Simulation summary

r²SCAN predicts that Al6TaTi (Cmmm) (-1.5% biaxial strain parallel to (010)) has a length of lattice vector a of 5.325 Å, a unit-cell edge length b of 8.602 Å, a lattice constant c of 5.328 Å, a density of 5.316 g/cc, a mean distance to the closest neighbouring atom of 2.658 Å and a minimum first-shell distance around Ti of 2.663 Å.

rev-vdW-DF2 gives BN (boron nitride) (P-6m2) (-1.6% biaxial strain parallel to (0001)) a length of lattice vector a of 2.470 Å, a lattice constant c of 6.471 Å, a density of 2.410 g/cc, a mean distance to the closest neighbouring atom of 1.426 Å, a minimum first-shell distance around N of 1.426 Å and a maximum first-shell N–neighbour separation r_max of 1.426 Å. As measured, unstrained BN (cubic, zincblende, F-43m) has a density of 3.48 g/cm³ (theoretical density). As measured, unstrained BN (α, hexagonal, P-6m2) has a = 2.504, c = 6.661 Å.

PBE+D3(BJ) predicts that Bi2TeI (R-3m) (-1.2% biaxial strain parallel to (0001)) has a length of lattice vector a of 4.342 Å, a lattice constant c of 53.33 Å, a density of 7.694 g/cc, a mean distance to the closest neighbouring atom of 3.098 Å, a minimum first-shell distance around Bi of 3.033 Å and a maximum first-shell Bi–neighbour separation r_max of 3.271 Å. When unstrained Bi2TeI (R-3m) is measured, a = 4.38 Å (XRD).

r²SCAN gives orthorhombic zinc monoantimonide (Pbca) (+2% uniaxial strain parallel to [100]) a length of lattice vector a of 6.341 Å, a unit-cell edge length b of 7.702 Å, a lattice constant c of 8.091 Å, a density of 6.291 g/cc, a mean distance to the closest neighbouring atom of 2.659 Å and a minimum first-shell distance around Zn of 2.657 Å. As measured, ZnSb (Pbca) has a = 6.218, b = 7.741, c = 8.115 Å (diffraction, on the paper's own axes). As measured, unstrained ZnSb (orthorhombic, Pbca) has a density of 6.33 g/cm³ (298 K).

PBE gives CdY4As4S (R3m) (+1% uniaxial strain parallel to [0001]) a length of lattice vector a of 4.499 Å, a lattice constant c of 55.83 Å, a density of 4.071 g/cc, a mean distance to the closest neighbouring atom of 2.720 Å, a minimum first-shell distance around Cd of 2.617 Å and a maximum first-shell Cd–neighbour separation r_max of 2.750 Å.

PBEsol predicts that GaIn3N4 (P3m1) has a length of lattice vector a of 3.448 Å, a lattice constant c of 22.48 Å, a density of 6.747 g/cc and a mean distance to the closest neighbouring atom of 2.072 Å.

PBEsol gives BiHgRb2F6 (Fm-3m) a length of lattice vector a of 9.485 Å, a density of 5.406 g/cc and a mean distance to the closest neighbouring atom of 2.488 Å.

PBEsol gives AuCu2 (P63/mmc) (at 6 gigapascals) a length of lattice vector a of 4.250 Å, a lattice constant c of 5.049 Å, a mean distance to the closest neighbouring atom of 2.477 Å and an average distance from the Cu site to the atoms in its nearest-neighbour shell of 2.685 Å.

PBE gives CoMo2 (Fm-3m) (remark: not the ground state) a length of lattice vector a of 5.736 Å, a density of 8.830 g/cc, a mean distance to the closest neighbouring atom of 2.484 Å, a minimum first-shell distance around Co of 2.484 Å and a maximum first-shell Co–neighbour separation r_max of 2.484 Å.

PBE gives NiBa2Ge3 (Fddd) a length of lattice vector a of 8.577 Å, a unit-cell edge length b of 14.83 Å and a lattice constant c of 20.09 Å.

PBE+U predicts that Zr2NiCu2F14 (C2/m) has a length of lattice vector a of 8.985 Å, a unit-cell edge length b of 6.452 Å, a lattice constant c of 9.143 Å and a lattice parameter β (conventional cell) of 92.80 deg.

LDA predicts that SnZn2GeO6 (R3) (+2% uniaxial strain parallel to [0001]) has a length of lattice vector a of 5.099 Å, a lattice constant c of 13.96 Å, a density of 6.628 g/cc, a mean distance to the closest neighbouring atom of 1.939 Å, a minimum first-shell distance around O of 1.875 Å and a maximum first-shell O–neighbour separation r_max of 2.319 Å.

PBE+U gives VPbKO4 (Pnma) a length of lattice vector a of 7.906 Å, a unit-cell edge length b of 5.877 Å and a lattice constant c of 10.43 Å.

PBEsol gives CrBaSb2 (I4/mmm) (-0.75% uniaxial strain parallel to [001]) a length of lattice vector a of 4.319 Å, a lattice constant c of 24.39 Å, a density of 6.317 g/cc, a mean distance to the closest neighbouring atom of 2.979 Å, a minimum first-shell distance around Cr of 2.693 Å and a maximum first-shell Cr–neighbour separation r_max of 3.054 Å.

PBEsol predicts that ZrPbS (P4/nmm) (at 0.5 GPa) has a length of lattice vector a of 3.963 Å, a lattice constant c of 8.120 Å, a density of 8.605 g/cc, a mean distance to the closest neighbouring atom of 2.661 Å, a minimum first-shell distance around Zr of 2.591 Å and a maximum first-shell Zr–neighbour separation r_max of 3.154 Å.

PBEsol predicts that Cd3SeTe2 (P-3m1) has a length of lattice vector a of 4.137 Å, a lattice constant c of 10.31 Å, a density of 7.296 g/cc and a mean distance to the closest neighbouring atom of 2.917 Å.

PBE gives Sn3Ni8Mn5 (R-3m) a length of lattice vector a of 4.225 Å and a lattice constant c of 41.81 Å.

r²SCAN predicts that GaAuMg (P-62m) (-2% biaxial strain parallel to (11-20)) has a length of lattice vector a of 7.284 Å, a lattice constant c of 3.318 Å, a density of 9.327 g/cc, a mean distance to the closest neighbouring atom of 2.687 Å, a minimum first-shell distance around Mg of 2.780 Å and a maximum first-shell Mg–neighbour separation r_max of 3.318 Å. As measured, unstrained GaAuMg (P-62m) has a = 7.368, c = 3.374 Å (296 K, X-ray diffraction).

PBE predicts that TaNbN2 (Pm) (+1% biaxial strain in the (001) plane) has a length of lattice vector a of 5.972 Å, a unit-cell edge length b of 2.920 Å, a lattice constant c of 7.782 Å, a density of 11.29 g/cc, a mean distance to the closest neighbouring atom of 2.237 Å and a minimum first-shell distance around Ta of 2.222 Å.

LDA gives Hf4SO7 (P1) (-2% uniaxial strain parallel to [010]) a length of lattice vector a of 5.128 Å, a unit-cell edge length b of 5.044 Å, a lattice constant c of 5.362 Å, a density of 10.40 g/cc, a mean distance to the closest neighbouring atom of 2.080 Å and a minimum first-shell distance around Hf of 1.977 Å.

PBEsol predicts that Ga2InN3 (C222) has a length of lattice vector a of 4.657 Å, a unit-cell edge length b of 13.94 Å, a lattice constant c of 4.672 Å, a density of 6.487 g/cc and a mean distance to the closest neighbouring atom of 1.989 Å.

PBE+D3(BJ) predicts that SnTiS3Se (P3m1) (-1.5% biaxial strain parallel to (0001)) has a length of lattice vector a of 3.501 Å, a lattice constant c of 11.65 Å, a density of 4.591 g/cc, a mean distance to the closest neighbouring atom of 2.503 Å, a minimum first-shell distance around Se of 2.578 Å and a maximum first-shell Se–neighbour separation r_max of 2.578 Å.

PBE+U predicts that MnAgLi2O3 (P42/mnm) has a length of lattice vector a of 8.514 Å and a lattice constant c of 4.384 Å.

PBE gives CoRuMoTi3 (P4mm) (-0.5% biaxial strain parallel to (001)) a length of lattice vector a of 3.063 Å, a lattice constant c of 9.259 Å, a density of 7.640 g/cc, a mean distance to the closest neighbouring atom of 2.644 Å, a minimum first-shell distance around Mo of 2.679 Å and a maximum first-shell Mo–neighbour separation r_max of 2.703 Å.